Simulation summary

We ran r2SCAN+rVV10 on Ba3AsI3 in #198 and found that its net magnetic moment μ is 0.00 μB per atom.
When Fe3Ru2F15 in #2 is calculated with r2SCAN+rVV10, the formation energy per atom is -2.30 eV per atom.
When Mn3B10 in #10 is calculated with r2SCAN (remark: the magnetic order is undecided), the maximum local magnetic moment is 0.76 Bohr magnetons, the magnetization is 0.08 T and the spin polarization ratio at the Fermi energy (absolute value) is 2 %.
When Rb2PbCl6 in #225 is calculated with r2SCAN, the B_0 is 14 GPa.
When Eu3GaO6 in #36 is calculated with r2SCAN, the average volume per atom is 14.1 A^3/atom. Measurements on it find a volume of 14.07 Å³/atom (diffraction).
We ran LDA on rhombohedral LaGaO3 in #167 (compare: mixture) and found that its LDA equilibrium volume is 11.34 A^3/atom and its energy of formation ΔE_f (DFT-LDA) is -3.041 eV per atom. In experiments on it, the volume is 11.91 Å³/atom (diffraction).
When Na4FeO3 in #8 is calculated with r2SCAN, the calculated minimum direct energy gap is 1.57 eV.
We ran r2SCAN+rVV10 on Cd13Sb10 in #2 and found that its B_0 is 50 GPa.